[hybrid DFT (HSE06)] monoclinic Li2 Se5 Sr2 Th1 in C2/m, no. 12: electron effective mass m* = 0.50 m₀
[DFT (PBEsol)] Ga7P3As3Sb in R3m, +2.4% uniaxial strain along [0001]: cell volume per atom = 23 Å³ per atom
[r2SCAN+D3(BJ)] BaCdAgGe2 in I-4m2: cell volume per atom = 23 Å³ per atom
[WC] cubic In1 Nb6 Ti1 in Pm-3, no. 200: average DOS within approximately ±0.2 eV of the Fermi level = 1.248 states/eV per atom
[DFT (r2SCAN)] orthorhombic Be4 O3 S1 in Amm2, no. 38, under biaxial strain of -2% in the (001) plane: cell volume per atom = 9 Å³ per atom
[vdW-DF2] tetragonal niobium tetrafluoride in I4/mmm, no. 139, uniaxially strained by +1% along [100]: cell volume per atom = 14 Å³ per atom
[DFT (r2SCAN)] dhcp palladium, uniaxially strained by -1.6% along [11-20]: unit cell dimension a = 2.766 angstrom, length of lattice vector c = 9.122 angstrom, density ρ = 11.86 g/cm³, average nearest-neighbor distance ⟨d_NN⟩ = 2.710 angstrom, min. Pd–1NN distance = 2.710 angstrom, d_max from Pd to its first coordination shell = 2.790 angstrom [experiment: unstrained Pd (Fm-3m): density = 12 g/cm³ (at STP)]
[rev-vdW-DF2] monoclinic O1 Si1 Ti4 in P2/m, no. 10: enthalpy of formation = -1.0 eV/atom
[SCAN] tetragonal Ga1 O2 S1 Sb1 in P4mm, no. 99: theoretical energy band gap = 1.1 eV
[OFR2] orthorhombic Ca1 Ga1 Ir2 Y1 in Imm2, no. 44, shear strain of +3% between the [001] and [100] directions: average DOS within approximately ±0.2 eV of the Fermi level = 0.536 states/eV per atom, E_strained − E_unstrained = 1.655 meV/atom, shear stress = 1.431 GPa
[hybrid DFT (HSE06)] cubic Ge3 Ni4 Sn5 in P-43m, no. 215: bulk modulus B_0 = 104 GPa
[DFT (PBEsol)] hexagonal Al1 K1 Si1 in P-6m2, no. 187: cell volume per atom = 28 Å³ per atom
[LAK] A15 Nb3Pt in Pm-3n, no. 223 (remark: doubtful: it includes the strain energy of another functional's geometry): enthalpy of formation = -0.5 eV/atom
[hybrid DFT (HSE06)] TaWIr10 in C2/m: theoretical energy band gap = 0.0 eV
[DFT-LDA] LiBa2AgAs2 in P-6m2: hole conductivity effective mass (directional harmonic mean) = 0.087 m₀
[hybrid DFT (HSE06)] tetragonal Al5 Mo1 Sc2 in I4mm, no. 107 (remark: doubtful: it includes the strain energy of another functional's geometry): enthalpy of formation = -0.4 eV/atom
[BEEF-vdW] orthorhombic Ir1 P1 Te1 in Pca21, no. 29: theoretical minimum direct band gap = 1.443 eV
[rev-vdW-DF2] IrTeI in P3m1: isotropic shear modulus μ (Hill approximation) = 20.36 GPa, Hill-averaged Young's modulus = 51.12 GPa, elastic stiffness constant C11 = 121.8 GPa, elastic stiffness constant C12 = 39.36 GPa, elastic stiffness constant C13 = 22.50 GPa
[hybrid DFT (HSE06)] rhombohedral Cr1 Rb1 S2 in R3m, no. 160: cell volume per atom = 22 Å³ per atom
[DFT (r2SCAN)] tetragonal C4 Hg1 Mg1 N4 S4 in I-4, no. 82: density ρ = 2.663 g/cm³, average nearest-neighbor distance ⟨d_NN⟩ = 1.465 angstrom, unit cell dimension a = 11.35 angstrom, mean Mg-site bond distance (CN = 4) = 2.029 angstrom
[rigid-ion Morse (force field)] BaTiO3 in Amm2, +1.5% shear strain between [001] and [010] (remark: doubtful): E_strained − E_unstrained = 0.435 meV/atom, shear stress = 0.727 GPa
[r2SCAN+D3(BJ)] monoclinic S1 Sb2 Se2 in C2/m, no. 12: cell volume per atom = 26 Å³ per atom
[evGW0@r2SCAN] tetragonal Cs1 Mg1 Sb1 in P4/nmm, no. 129: theoretical energy band gap = 1.7 eV
[DFT (PBEsol)] hexagonal barium bromide, uniaxially strained by +1.5% along [1-100]: cell volume per atom = 33 Å³ per atom [experiment: unstrained BaBr2 (Pnma): volume = 33.90 Å³/atom (diffraction)]
[hybrid DFT (HSE06)] SrPbSn2O6 in R3, -0.8% uniaxial strain along [0001]: theoretical energy band gap = 3.6 eV
[DFT-LDA] hexagonal Cs1 Li1 S1 in P63/mmc, no. 194: electron effective mass m* = 0.33 m₀
[DFT (r2SCAN)] ScLiS2 in R-3m (remark: without LO-TO splitting): ω_max(Γ) = 598 cm⁻¹
[MACE-MPA-0 (machine-learned potential)] CuPt-ordered InGaP2 in R3m, no. 160: relative total energy (P-4m2 phase taken as zero) = 14.57 meV/atom
[vdW-DF-cx] tetragonal Ca1 La2 Rh1 Sr1 in P4/mmm, no. 123: average DOS within approximately ±0.2 eV of the Fermi level = 0.998 states/eV per atom
[DFT (r2SCAN)] tetragonal Ba2 Cd1 F2 Te2 in P-4m2, no. 115, same cell size and shape as Ba2ZnTe2F2 (remark: without LO-TO splitting): ω_max(Γ) = 270 cm⁻¹
[DFT (PBEsol)] Cd2InGa3O8 in R-3m: isotropic shear modulus μ (Hill approximation) = 54.53 GPa, Hill-averaged Young's modulus = 147.0 GPa, elastic stiffness constant C11 = 236.5 GPa, elastic stiffness constant C12 = 113.9 GPa, elastic stiffness constant C13 = 112.9 GPa
[PET-OMat-S (machine-learned potential)] tetragonal C1 Sn13 in I-4m2, no. 119: enthalpy of formation = 0.3 eV/atom